CaNi2Zn3 (P6/mmm): calculated and measured properties

Lattice constant a
- calculated, DFT (PBE): 9.035 Å
- calculated, DFT (r2SCAN): 8.913 Å
- experiment: 8.981 Å (single crystal, 298 K, single-crystal X-ray diffraction)

Lattice constant c
- calculated, DFT (r2SCAN): 4.001 Å
- calculated, DFT (PBE): 4.053 Å
- experiment: 4.066 Å (single crystal, 298 K, single-crystal X-ray diffraction)